Crystal & Space group & System & Theory & Result & experiment \\
\hline
Li2CuTaO4 & P2/c & - & r2SCAN & density 6.75 g/cm³; energy above competing phases 139 meV/atom; cohesive energy 5.51 eV/atom & - \\
AuAsSe & Pca2$_1$, orthorhombic & - & r2SCAN+D4 & net magnetic moment 0.00 μB/atom & - \\
Tl3PbBi & I4mm & - & PBEsol & mean linear thermal expansion at 300 K in the full quasi-harmonic approximation by PBEsol 34.5 10⁻⁶/K; share of the other modes' expansion at 300 K that stiffening modes cancel, by PBEsol 0.0 %; adiabatic warming under pressure at 300 K by PBEsol 16.5 K/GPa & - \\
α-ZnAl$_2$S$_4$ & - & - & G0W0 from r2SCAN & least direct gap by G0W0 from r2SCAN 4.01 eV; excess of the least direct gap over the band gap by G0W0 from r2SCAN 0.03 eV & - \\
NbTe$_4$Br & C2/c, monoclinic & - & r2SCAN+D4 & volume 31.1 Å³/atom & - \\
ScPd$_3$Ag intermetallic & Cm, monoclinic & - & PBEsol & density 9.93 g/cm³; states at Fermi level 0.64 per eV per atom & - \\
lead vanadium oxide PbV$_2$O$_6$ & Cm, monoclinic & - & r2SCAN+rVV10 & density 5.88 g/cm³; cohesive energy 5.63 eV/atom & PbV2O6 (Pnma): density = 5.88 g/cm³ \\
Yb$_3$Ag$_{11}$ intermetallic & Amm2, orthorhombic & - & r2SCAN & bulk modulus 68 GPa & - \\
zirconium beryllium silicide ZrBeSi & P$\bar{6}$m2, hexagonal & - & r2SCAN & volume 14.5 Å³/atom & - \\
yttrium mercury sulfide Y$_2$HgS$_4$ & Fd$\bar{3}$m, cubic & - & r2SCAN & volume 25.6 Å³/atom & - \\
strontium copper phosphide SrCuP & P6$_3$/mmc, hexagonal & - & r2SCAN+rVV10 & formation energy -0.96 eV/atom & - \\
HfWAl intermetallic & Imma, orthorhombic & - & a learned potential, Reuss's bound at 300 K, on a structure that the potential relaxed and DFT didn't & Reuss bulk modulus at 300 K by a learned potential 166.1 GPa & - \\
barium mercury sulfide BaHgS$_2$ & Cmc2$_1$, orthorhombic & - & vdW-DF-cx & calculated band gap 1.17 eV & - \\
Y2GeBr2 & R-3m & - & r2SCAN+D4, averaged at 300 K & mean hole mass 1.11 mₑ & - \\
Ti$_2$O$_4$·3H$_2$O & C2, monoclinic & start: r²SCAN & G0W0 from r2SCAN & least direct gap by G0W0 from r2SCAN 5.54 eV; excess of the least direct gap over the band gap by G0W0 from r2SCAN 0.35 eV & - \\
antiperovskite Sc$_3$InC & Pm$\bar{3}$m, cubic & - & r2SCAN & spin polarisation of the current, negative for the minority spin 0.0 % & - \\
trigonal Ge$_2$Sb$_2$Te$_5$ & - & start: r²SCAN & GW (G0W0 from r2SCAN) & calculated band gap 0.61 eV & optical gap = 0.5 eV (hexagonal) \\
AgPbSeI & P3m1, trigonal & - & HSE06 with spin-orbit coupling & share of the conduction edge's spins on one axis in HSE06 50 %; spin splitting at the conduction edge in HSE06 333 meV; band gap with spin-orbit coupling in HSE06 1.18 eV; spin splitting at the valence edge in HSE06 107 meV; Rashba coefficient of the conduction edge in HSE06 2.58 eV Å; overall share of the conduction edge's spins on one axis in HSE06 50 % & - \\
SbPO$_4$ & P2$_1$/m, monoclinic & - & HSE06 & net magnetic moment 0.00 μB/atom & - \\
Tl2NiMnO6 & R3 & - & r2SCAN+U & holes' least distance to the next band, among the states near their edge 0.00 eV; hole mass in the lightest direction 1.54 mₑ; hole mass in the heaviest direction 1.62 mₑ; holes' distance to the next band at their edge 0.32 eV & - \\
RbAu intermetallic & Pm$\bar{3}$m, cubic & - & r2SCAN & volume 34.4 Å³/atom & volume = 34.41 Å³/atom (293 K, diffraction) \\
RuAsP & Pmn2$_1$, orthorhombic & - & r2SCAN+rVV10 & static dielectric constant 30.0 & - \\
Hg$_3$SiTe$_2$F$_6$ & P$\bar{3}$m1, trigonal & - & the Bethe-Salpeter equation (on r2SCAN's bands) & total oscillator strength of the first bright exciton 10.92 per nm³; height of the lowest singlet exciton above the lowest triplet 423.1 meV; binding energy of the lowest singlet exciton by the Bethe-Salpeter equation 0.372 eV; height of the first bright exciton above the lowest singlet 0.000 meV & - \\
Si$_{12}$O$_{23}$ & P1, triclinic & - & r2SCAN, averaged at 300 K & mean hole mass 0.88 mₑ & - \\
barium silver arsenide BaAg$_2$As$_4$ & I4/mmm, tetragonal & - & r2SCAN+rVV10 & calculated band gap 0.00 eV & - \\
sodium gold fluoride NaAuF$_4$ & P4/mbm, tetragonal & - & HSE06 & calculated band gap 4.15 eV & - \\
AcIr intermetallic & Pnma, orthorhombic & - & r2SCAN & density 13.19 g/cm³; energy above competing phases 40 meV/atom; cohesive energy 5.94 eV/atom; states at Fermi level 0.32 per eV per atom & - \\
lanthanum ruthenium silicide LaRu$_2$Si$_2$ & I4/mmm, tetragonal & - & r2SCAN & formation energy -0.94 eV/atom & - \\
potassium calcium zinc selenide K$_4$CaZnSe$_4$ & I222, orthorhombic & - & r2SCAN with independent particles and HSE06's gap & electronic permittivity by independent particles 3.91; Abbe number 13.4; spread of the onset of absorption between polarisations 0.11 eV; limiting solar efficiency of a film 500 nm thick 2.1 %; absorption coefficient at 589 nm 0.00 per μm & - \\
Na2(H2O2)2(O2) & C2/m & - & HSE06 & calculated band gap 4.50 eV & - \\
Pd$_5$GaBi intermetallic & P4/mmm, tetragonal & - & r2SCAN & net magnetic moment 0.00 μB/atom & - \\
cesium molybdenum arsenide Cs$_2$Mo$_3$As$_3$ & P$\bar{6}$m2, hexagonal & - & a learned potential, quasi-harmonic to first order, on a structure that the potential relaxed and DFT didn't & thermal expansion along c at 300 K by a learned potential 10.8 10⁻⁶/K & - \\